Simulation summary

formula, space group, case, theory, V/N [A^3/atom], measured
CoGa₃, P4/mmm, -, PET-OMat-S (machine-learned potential), 15, CoGa3 (P42/mnm): volume = 15.33 Å³/atom (diffraction)
Cu₂La, P6/mmm, -, PET-OMat-S (machine-learned potential), 21, volume = 20.76 Å³/atom (diffraction)
LaRbS₂, R3̄m, -, GGA-PBEsol, 30, "volume = 30.54 Å³/atom (293 K, diffraction)"
Ca₂N, R3̄m, +0.75% (0001) biaxial strain, PET-OMAD-S (machine-learned potential), 25, "unstrained Ca2N (R-3m): volume = 24.02 Å³/atom (298 K, diffraction)"